Calculated properties

Crystal  Symmetry  System  Functional  Remark  Result  lab value
Ge3SbSe6(10-1) slab  No. 11  Se termination above Sb, Se and GeSe and, on the other side, Se termination above Ge, Se and Ge  r2SCAN+rVV10  -  mean surface excess energy per unit area 0.26 J/m^2; azimuthally averaged mean surface stress (tensile > 0) 0.3 N/m  -
Nb2PS10  No. 18  niobium-site vacancy, site 4c at 0.21 0.75 0.43  r2SCAN+rVV10 with HSE06 band edges  further charges may be stable  no. of unpaired electrons for defect charge 0 1; no. of unpaired electrons for defect charge -1 2; no. of unpaired electrons for defect charge -2 1  -
Mg2OSe  Pmmn  F on O's site  r2SCAN with HSE06 band edges  -  E(0/+) - E_VBM 3.55 eV; E_CBM - E(0/+) 0.02 eV  -
CaAs2O6  No. 162  substitutional fluorine on the oxygen site  HSE06 hybrid DFT  further charges may be stable  E(-/+) - E_VBM 4.54 eV; E_CBM - E(-/+) 1.17 eV  -
monoclinic hafnium oxide  -  fluorine interstitial defect adjacent to substitutional sulfur on the oxygen site  HSE06 hybrid DFT  S_O–F_i(+5) can rearrange into a lower defect; the host may rearrange around S_O–F_i(+5); S_O–F_i(+5) may not be converged; S_O–F_i can rearrange into a lower defect  metastable E(4+/5+) - E_VBM 2.65 eV; metastable E_CBM - E(4+/5+) 3.04 eV  -
Ag3SbF12(001) slab  No. 2  half a plane of F termination above F and F, from the bulk band edges  HSE06 hybrid DFT  -  ionization potential 8.69 eV  -
rubidium tetrafluoroberyllate(100) slab  No. 62  Rb termination above F  r2SCAN meta-GGA  -  shift of the outer Rb atoms toward the vacuum, relative to the slab midplane -0.15 Å  -
CuBO2  No. 122  substitutional beryllium on the boron site  r2SCAN with HSE06 band edges  further charges may be stable; Its formation energy is below zero at every Fermi level, so either the crystal takes up this defect in bulk, or a competing phase that would limit it isn't listed  no. of unpaired electrons for defect charge 0 1; no. of unpaired electrons for defect charge -1 0.00  -
FeVTe2  No. 53  -  r2SCAN+rVV10  -  abs(m_spin) on Fe (SOC) 2.88 μB; abs(m_spin) on V (SOC) 2.09 μB  -
AgMg3Cl8  No. 12  -  r2SCAN+rVV10  -  exfoliation energy (E_exf) 11.9 meV/Å^2; per-atom exfoliation energy 46 meV per atom; monolayer IP 7.49 eV; χ (monolayer) 6.99 eV  -
Li2NbF6(10-11) slab  No. 162  F termination above F and Li  r2SCAN meta-GGA  -  Nb magnetic moment (topmost sites, within atomic spheres) 0.43 μB  -
Sr3YMg4(101) slab  No. 123  Mg termination above Sr and Mg and, on the other side, Sr termination above Mg and Y  r2SCAN meta-GGA  -  mean surface excess energy per unit area 0.71 J/m^2; azimuthally averaged mean surface stress (tensile > 0) 0.5 N/m  -
Li3BS3  Pnma  Ce on Li's site, site 8d at 0.17 0.51 0.6  r2SCAN with HSE06 band edges  -  no. of unpaired electrons for defect charge +2 1; no. of unpaired electrons for defect charge +1 2; no. of unpaired electrons for defect charge 0 3  -
AuPS4  No. 2  lithium interstitial defect  r2SCAN+rVV10 with HSE06 band edges  further charges may be stable  no. of unpaired electrons for defect charge +1 0.00; no. of unpaired electrons for defect charge 0 1  -
LuNixCo1−xO3 (x = 0.25)  No. 62  randomly mixed alloy  r2SCAN+U  -  mixing energy 2.5 meV per atom; Ω (regular solution model) 0.067 eV per shared site; total spin moment per atom 0.05 Bohr magnetons per atom; ρ 9.27 g cm⁻³; unit-cell volume increase over the Vegard value 0.7 %  -
C20H14N2O2  No. 2  -  r2SCAN+rVV10  -  volume 9.2 A^3/atom  volume 9.74 Å³/atom (293 K, diffraction)
Ca4InO5(310) slab  No. 87  Ca4InO5 termination above Ca4InO5  r2SCAN meta-GGA  -  work function Φ 2.27 eV  -
Pr2O2Te  I4/mmm  F on O's site  r2SCAN with HSE06 band edges  4f levels left out  E(0/+) - E_VBM 2.29 eV; E_CBM - E(0/+) 0.07 eV  -
Sc2AuGa2  P4/mbm  (110) surface, ending in half a plane of Au over Sc  r2SCAN meta-GGA  -  direction-averaged surface stress (tensile positive) 1.3 N/m  -
monoclinic TaS3  P21/m  (10-1) surface, ending in S over 2 S  r2SCAN+rVV10  -  work function Φ 4.87 eV  -
low quartz (silica)  -  substitutional carbon on the oxygen site adjacent to substitutional arsenic on the silicon site  HSE06 hybrid DFT  As_Si–C_O(+1) can rearrange into a lower defect; As_Si–C_O can rearrange into a lower defect; the host may rearrange around As_Si–C_O(+2)  E(+/2+) - E_VBM 0.99 eV; E_CBM - E(+/2+) 6.80 eV  -
Sr(AsF6)F(1-10) slab  No. 2  F termination above F and F  r2SCAN meta-GGA  -  shift of the outer F atoms toward the vacuum, relative to the slab midplane 0.09 Å  -
Cs2PtC2  No. 164  -  r2SCAN with HSE06 band edges  -  p-type pinning level above the valence band edge 0.22 eV; n-type doping limit (E_CBM − EF) -0.45 eV  -
α-alumina  No. 167  substitutional gallium on the aluminum site adjacent to substitutional chlorine on the oxygen site  HSE06 hybrid DFT  the host may rearrange around Cl_O(-1); some electrons of Ga_Al(-2) may be the host's own  binding energy of the complex for Fermi energy at the conduction band edge (energy cost of separating the pair) 1.28 eV  -